[r2SCAN+rVV10] erbium bismuth chloride ErBiCl6 in Amm2: calculated density = 5.09 g/cm^3, formation energy ΔEcp relative to the most competing phases = 5 meV/atom
[Boltzmann equation in r2SCAN+U] monoclinic WNiO4 (remark: without scattering by spins): maximum-to-minimum directional phonon thermal conductivity ratio at 300 K from r²SCAN+U = 1.79, smallest eigenvalue of the κ_lat tensor (r2SCAN+U, T = 300 K) = 6.89 W/m·K, orientation-averaged phonon thermal conductivity at T = 300 K from r²SCAN+U Boltzmann transport calculations = 9.22 W/m·K
[HSE06] Gd2HgO4 in P-3m1, temperature: 300: four-phonon scattering rate normalized to the total rate for heat-carrying phonons at 300 K (BTE at the HSE06 level) = 6.9 %, MFP below which phonons contribute 50% of κ_lat at 300 K (HSE06, BTE) = 49.8 nm
[PET-MAD scaled to r2SCAN, in a cluster expansion on structures that the potential relaxed and DFT didn't] Sc2TiN3 in P-3m1, pair: Sc Ti: critical temperature for disordering from a machine-learned interatomic potential's cluster expansion, scaled to density functional theory = 140 K, temperature at which the structure becomes fully disordered in a machine-learning potential's cluster expansion, rescaled to DFT = 150 K, proportion of anti-site defects at 1000 K (MLIP-based CE, DFT-scaled) = 66.7 %, energy of ordering from an MLFF-trained cluster expansion scaled to density functional theory = 6 meV/atom
[r2SCAN] yttrium zinc oxide Y4Zn2O in C2/m: spectral bandwidth of optical hyperbolicity = 0.09 eV, CIE 1976 a,b chroma = 4, CIE L* = 75.1, CIE a* = 1, b* = 4, minimum plasma energy over polarizations = 1.45 eV
[Boltzmann equation in r2SCAN+U] radium copper oxide RaCu2O3 in Cmmm: coherence fraction κC/κL at 300 K (r2SCAN+U, BTE) = 3.61 %, r2SCAN+U average phonon linewidth-to-frequency ratio at 300 K = 2.7 %
[HSE06] Bi3W2SbO12 in P1: theoretical Eg = 2.8 eV
[r2SCAN] Ca2Zr3O8 in C2/m: calculated density = 4.30 g/cm^3, formation energy ΔEcp relative to the most competing phases = 59 meV/atom, cohesion energy = 6.94 eV atom⁻¹
[PBE0] Al2MgO4 spinel: theoretical Eg = 7.9 eV
[r2SCAN] intermetallic Sr3Ga4 in Immm: calculated density = 4.46 g/cm^3, formation energy ΔEcp relative to the most competing phases = 13 meV/atom, cohesion energy = 2.92 eV atom⁻¹, total density of states (TDOS) at EF = 0.59 per eV per atom
[r2SCAN] HfSnO4 in P2/c (remark: with a line 94% as strong at 242 cm⁻¹): frequency of the most intense Raman mode in the 120–400 cm⁻¹ range = 286 cm-1
[r2SCAN with the coupling to phonons] zirconium nitride Zr4N3 in R-3m: Sommerfeld coefficient γ (r2SCAN, SOC-corrected where applicable) = 12.25 mJ/(mol K²)
[r2SCAN] titanium tungsten silicide Ti2WSi2 in P4/mbm: plasma frequency anisotropy ωp,mid/ωp,max along the principal axes = 1, flat-surface solar absorptance = 44 %, visible light transmittance of a film 200 nm thick = 0.00 %, plasmonic FOM (−Re ε/Im ε) at 555 nm = 0.00, R at 555 nm = 49 %, polarization contrast in reflectance at 555 nm = 10 points
[r2SCAN] intermetallic Sc3RhZn2 in Cmmm: formation enthalpy = -0.6 eV atom⁻¹
[r2SCAN] mercury beryllium telluride Hg2BeTe3 in Cmc2_1: λ (r2SCAN, 0.1 holes/atom) = 0.37, logarithmic average frequency of the Eliashberg function α²F(ω) from r2SCAN with 0.1 doped holes per atom = 8.5 meV, superconducting critical temperature Tc at a hole doping of 0.1 per atom (anisotropic theory, r2SCAN) = 0.2 K, superconducting Tc at 0.1 holes/atom (r2SCAN) = 0.2 K
[a Pourbaix diagram (r2SCAN, with tabulated energies of ions and oxides)] InTa2Se4 in Imm2, pH: 7: Gibbs free energy relative to the stable Pourbaix phases at 1.23 V and pH 7 = 4.59 eV atom⁻¹, atomic fraction lost to dissolution or gas evolution at pH 7 and 1.23 V (excluding O and H) = 57 %, volume of O-bearing solid corrosion products normalized to the volume of material consumed (pH 7, 1.23 V) = 0.7
[r2SCAN] ordered Ga0.5Al0.5As0.5P0.5 in R3m: calculated density = 3.89 g/cm^3, formation energy ΔEcp relative to the most competing phases = 15 meV/atom, cohesion energy = 3.76 eV atom⁻¹
[r2SCAN, with a whole hole] CuPN2 in I-42d, element: N, hole: whole: first-inflection energy of the nitrogen K absorption edge with a full 1s core hole = 401.4 eV, photon energy of the first N K-edge NEXAFS peak (FCH) = 402.2 eV, absorption cross-section at the first N K-edge peak with a full core hole = 2.520 Mb, position of the nitrogen K-edge absorption maximum in the full core-hole (FCH) approximation = 402.2 eV
[HSE06] cubic perovskite MgAgF3: highest Γ-point phonon frequency without LO–TO splitting (HSE06) = 500 cm-1, HSE06 IIR of the most intense line = 501 km/mol per formula unit, total IR intensity per unit volume (HSE06) = 19.48 km/mol per Å³, HSE06 intensity of the strongest IR band as a share of the total IR intensity = 42 %
[r2SCAN] Mg2NiNb2O8 in C2/c (remark: the magnetic order is undecided): maximum atomic magnetic moment μ_max = 1.65 μB, volume magnetization μ0M = 0.16 T, min(E_non-FM) − EFM = 0.0 meV per magnetic atom
[r2SCAN+U] pyroxene NiCaGe2O6: G-modulus = 55 GPa, Young's modulus E = 143 GPa
[r2SCAN+rVV10] strontium indium tin sulfide Sr2In2SnS7 in P2_1/m: r2SCAN phonon thermal conductivity in the a direction at 300 K from Boltzmann transport theory = 1.80 W/m·K, κph(300 K) parallel to b from the Peierls–Boltzmann equation at the r²SCAN level = 3.34 W/m·K, lattice thermal conductivity along [001] at 300 K obtained by solving the BTE with r2SCAN force constants = 1.56 W/m·K, cutoff MFP giving half of the total lattice thermal conductivity at 300 K by the BTE with the r2SCAN meta-GGA = 30.7 nm, mean κ_lat at 300 K with no phonon–isotope scattering (r2SCAN phonon BTE) = 2.22 W/m·K, four-phonon scattering fraction for heat-carrying modes at 300 K from the Boltzmann transport equation with r2SCAN = 5.9 %
[r2SCAN+rVV10] La2TeBr2 in R-3m, (0001) facet: specific surface energy = 0.1 J/m²
[r2SCAN+rVV10] intermetallic SrCaZn3 in Cmcm: calculated density = 4.29 g/cm^3, formation energy ΔEcp relative to the most competing phases = 28 meV/atom, cohesion energy = 2.07 eV atom⁻¹, total density of states (TDOS) at EF = 0.72 per eV per atom
[r2SCAN] nickel manganese telluride NiMn2Te4 in Fd-3m, (1 1 1) facet: vacuum work function = 5.2 eV
[r2SCAN+U] delafossite FeCuO2: thermal-conductivity-weighted median phonon mean free path Λ50 at 300 K (Boltzmann transport, r2SCAN with Hubbard U) = 84.2 nm, r2SCAN+U BTE 4ph share of heat-carrying phonon scattering at T = 300 K = 17.6 %, κL/κL,bulk for 50 nm grains at 300 K (r2SCAN+U) = 41.6 %
[r2SCAN] Zn3Sn2O7 in Cmc21: volume per atom = 11 A^3/atom
[r2SCAN] HgAgSF in Pmma, (2 1 1) facet: specific surface energy = 0.3 J/m²
[Boltzmann equation in r2SCAN, with Be's mass set to 65.4] zinc beryllium sulfide Zn3BeS4 in R3m, temperature: 300, grain: 20, mass of: Be, mass: 65.4: orientation-averaged phonon thermal conductivity at 300 K from the Boltzmann transport equation using r²SCAN and a modified mass for one element = 14.43 W/m·K, largest principal value of the r2SCAN BTE lattice thermal conductivity tensor at 300 K with the mass of one element artificially altered = 15.89 W/m·K, lattice thermal conductivity along the least conductive direction at 300 K (BTE, r2SCAN, one element's atomic mass modified) = 13.70 W/m·K, r2SCAN-BTE phonon thermal conductivity anisotropy factor (highest/lowest direction) at 300 K after changing the atomic mass of one element = 1.16, direction-averaged κL at 300 K without isotope scattering (r2SCAN phonon BTE, modified atomic mass for one element) = 15.09 W/m·K, average frequency-normalised phonon broadening at 300 K from Boltzmann transport in r2SCAN with a modified mass for one element = 1.86 %
[r2SCAN] intermetallic MnFe7 in Pmmm: maximum atomic magnetic moment μ_max = 3.39 μB, volume magnetization μ0M = 2.68 T, absolute value of the spin polarization at EF = 64 %, min(E_non-FM) − EFM = 9 meV per magnetic atom
[r2SCAN+U] Ni2MnTi3P6O24 in R3: volume per atom = 12 A^3/atom
[r2SCAN] La2C3N6 in C2/m: magnetization M = 0.0 μB/atom